{"formula": "V2O3", "sg": "P21/c", "xc": "r2SCAN+U", "shear modulus of elasticity [GPa]": 99, "Young's modulus of elasticity [GPa]": 259, "lab value": "V2O3 (α-Al2O3 type (trigonal), R-3c): shear modulus 81.2 GPa (single crystal, 298 K, Hill average, ultrasonic pulse)"}
{"formula": "Mn₂₃Be₆", "sg": "R3m", "xc": "DFT (r2SCAN)", "shear modulus of elasticity [GPa]": 69, "Young's modulus of elasticity [GPa]": 162}
{"formula": "SnPO3Cl3", "sg": "P-1", "xc": "DFT (r2SCAN)", "shear modulus of elasticity [GPa]": 5, "Young's modulus of elasticity [GPa]": 11}
{"formula": "Mn3CoH", "sg": "P4/mmm", "xc": "DFT (r2SCAN)", "shear modulus of elasticity [GPa]": 75, "Young's modulus of elasticity [GPa]": 181}
{"formula": "ordered Hf₀.₂₅Zr₀.₇₅O₂", "sg": "P-1", "xc": "DFT (r2SCAN)", "shear modulus of elasticity [GPa]": 95, "Young's modulus of elasticity [GPa]": 244}
{"formula": "BaFe₄O₄(AsO₄)₂", "sg": "R3m", "xc": "r2SCAN+U", "shear modulus of elasticity [GPa]": 42, "Young's modulus of elasticity [GPa]": 113}
{"formula": "Pa₃Si", "sg": "Pm-3n", "xc": "DFT (r2SCAN)", "shear modulus of elasticity [GPa]": 24, "Young's modulus of elasticity [GPa]": 65}
{"formula": "Na₂CdOF₂", "sg": "I4/mmm", "xc": "r2SCAN+rVV10", "shear modulus of elasticity [GPa]": 43, "Young's modulus of elasticity [GPa]": 111}
{"formula": "CuNiF₇", "sg": "P-1", "xc": "DFT (r2SCAN)", "shear modulus of elasticity [GPa]": 17, "Young's modulus of elasticity [GPa]": 41}
{"formula": "Li2Sn3S4", "sg": "R-3m", "xc": "r2SCAN+rVV10", "shear modulus of elasticity [GPa]": 28, "Young's modulus of elasticity [GPa]": 71}
{"formula": "SrVO₃", "sg": "P-3m1", "xc": "DFT (r2SCAN)", "shear modulus of elasticity [GPa]": 79, "Young's modulus of elasticity [GPa]": 203, "lab value": "SrVO3 (Pm-3m): shear modulus 90 GPa, Young's modulus 224 GPa"}
{"formula": "Ag₂CdAt₄", "sg": "I-42m", "xc": "r2SCAN+rVV10", "shear modulus of elasticity [GPa]": 5, "Young's modulus of elasticity [GPa]": 14}
{"formula": "NaLa₂Ta₃O₁₁", "sg": "Pn-3", "xc": "DFT (r2SCAN)", "shear modulus of elasticity [GPa]": 41, "Young's modulus of elasticity [GPa]": 109}
{"formula": "Rh₃Te₈", "sg": "P2₁2₁2", "xc": "DFT (r2SCAN)", "shear modulus of elasticity [GPa]": 35, "Young's modulus of elasticity [GPa]": 90}
{"formula": "CoPd₃Se₄", "sg": "P4₂/m", "xc": "DFT (r2SCAN)", "shear modulus of elasticity [GPa]": 22, "Young's modulus of elasticity [GPa]": 61}
{"formula": "PbV4O9", "sg": "P4/n", "xc": "r2SCAN+U", "shear modulus of elasticity [GPa]": 36, "Young's modulus of elasticity [GPa]": 87}